Computed values

MgScGaO4 in R3m, neutral missing oxygen atom (v_O) (next to 1 Ga and 3 Sc), 28-atom supercell by PBEsol -> calculated width of the largest electronic gap close to E_F 2.256 eV, calculated energy separation between the highest filled and lowest empty states 2.256 eV
ordered ZnS0.8Se0.2 in R3m by Stillinger-Weber (force field) -> modulus of rigidity (Hill average) 27.07 GPa, Young's modulus (Voigt–Reuss–Hill average) 73.23 GPa, C11 117.8 GPa, C12 63.69 GPa, C13 63.31 GPa, C33 129.8 GPa
ZrSiC2 in P3m1, neutral missing zirconium atom (v_Zr) (site 2 of 3), 36-atom supercell by PBEsol -> mean outward relaxation of the nearest neighbours around the defect 0.070 Å, maximum host-atom displacement 0.191 Å
HfZrSe2Te2 in P2/m, 2D form, 1-layer by LDA (remark: doubtful) -> work function 5.10 eV
NaNCO in R3m by LDA -> volume 12.9 Å³ per atom [measured: volume 13.93 Å³/atom (diffraction)]
cubic ZnTe(110) surface, t_film = 8.7 Å by PBE+D3(BJ) -> ionisation energy 5.24 eV [measured: ionisation energy 5.76 eV ((110) face)]
Ti2IrNiSi2 in Pmn2_1 by MACE-MPA-0 (machine-learned potential) -> lowest zone-center optical phonon frequency (negative if imaginary) 91.88 cm⁻¹
CsHg2 in Fd-3m, rubidium substituting for cesium (Rb_Cs), substituted fraction x = 1/8 by optB88-vdW (remark: doubtful) -> DOS within ~0.4 eV of E_F 0.587 states/eV per atom
InGaAsSb in P3m1 by PBEsol -> DOS within ~0.2 eV of E_F 0.093 states/eV per atom
Ti4Al2CN in P-3m1, (11-20) surface, 7.6 Å film by PBE -> average nearest-neighbor distance 2.215 Å, film thickness (nucleus to nucleus) 6.040 Å, shortest interatomic distance d_min 1.949 Å
CuInO2(11-20) surface in P3m1, t_film = 5.1 Å by MACE-MPA-0 (machine-learned potential) -> E_surf 0.60 J m-2
YF3 in P-3m1 by PBE -> volume 15.1 Å³ per atom [measured: YF3 (Pnma): volume 11.96 Å³/atom (diffraction)]
MoSi3C4 in Cm, neutral antisite carbon on the silicon sublattice (C_Si) (site 5 of 6), 32-atom supercell by PBE -> DOS within ~0.4 eV of E_F 0.230 states/eV per atom
ordered In0.5Al0.5N in Pmn2_1 by PBE+D3(BJ) -> volume 12.7 Å³ per atom
W3MoSe6Te2 in Pmm2, phosphorus substituting for selenium (P_Se) (site 3 of 3), substituted fraction x = 1/12 by PBE+D3(BJ) -> lattice parameter along the a axis 3.329 Å, lattice parameter b 12.99 Å, unit-cell parameter c 5.758 Å, average bond length at the dopant site (3 nearest neighbors) 2.405 Å, relative change in mean atomic volume -1.215 %
TiNbN2 in I41/amd by PBEsol -> DOS within ~0.4 eV of E_F 0.452 states/eV per atom
In6AlGaAs4Sb4 in Pm by PET-OMAD-S (machine-learned potential) -> bulk modulus 48 GPa
Ge3CSi4O16 in C2 by PBEsol -> conduction-band effective mass 0.68 m_0
VWN2 in Imm2 by SevenNet-0 (machine-learned potential) -> modulus of rigidity (Hill average) 113.5 GPa, Young's modulus (Voigt–Reuss–Hill average) 305.0 GPa, ν_VRH 0.343, polycrystalline longitudinal sound velocity 6.464 km s⁻¹, polycrystalline transverse sound velocity 3.158 km s⁻¹, Debye temperature Θ_D from the average sound velocity 497.2 K
PtPdGeSi in Pmc2_1 by MACE-MPA-0 (machine-learned potential) (remark: without LO-TO splitting) -> ω_max(Γ) 331 cm⁻¹
Sr4MgZnN4(100) surface in Cmmm, t_film = 5.4 Å by LDA -> E_vac − E_CBM 2.29 eV
K2HCl(11-20) surface in R-3m, t_film = 6.4 Å by PBE -> ionisation energy 3.88 eV
In2AlAs2Sb(010) surface in Imm2, t_film = 4.3 Å by SevenNet-0+D3(BJ) (machine-learned potential) -> E_surf 0.55 J m-2
NaLi3Nb4O12 in C2 by PBEsol (remark: doubtful) -> conduction-band effective mass 2.15 m_0
Ge3SSeTe in Cm, (010) surface, 7.9 Å film by SCAN -> E_vac − E_CBM 4.12 eV
O3-type NaCrS2(11-20) surface, t_film = 7.1 Å by SevenNet-l3i5 (machine-learned potential) -> E_surf 0.61 J m-2
Zr3Ge3N8 in R3 by PBE -> calculated width of the largest electronic gap close to E_F 1.190 eV, calculated energy separation between the highest filled and lowest empty states 1.190 eV
In in Im-3m, (110) surface, 16.2 Å film by PBE+D3 (remark: doubtful: it includes the strain energy of another functional's geometry) -> E_surf 0.46 J m-2 [measured: In (I4/mmm): mean surface energy 0.63 J/m² (generally measured just below melting point)]
CaPd2Si2 in I4/mmm, arsenic substituting for silicon (As_Si), substituted fraction x = 1/10 by r²SCAN -> lattice parameter along the a axis 4.211 Å, unit-cell parameter c 9.898 Å, average bond length at the dopant site (5 nearest neighbors) 2.563 Å, relative change in mean atomic volume 0.859 %
Ni3S2(10-11) surface in R32, t_film = 8.1 Å by MACE-MPA-0 (machine-learned potential) -> E_surf 0.76 J m-2
SnPbGe2Si2 in Cm by MACE-MPA-0 (machine-learned potential) -> polycrystalline transverse sound velocity 1.931 km s⁻¹, Debye temperature Θ_D from the average sound velocity 215.7 K
ordered In0.5Ga0.5Se in R3m, 2D form, 3L by HSE06 (remark: doubtful) -> E_vac − E_CBM 4.51 eV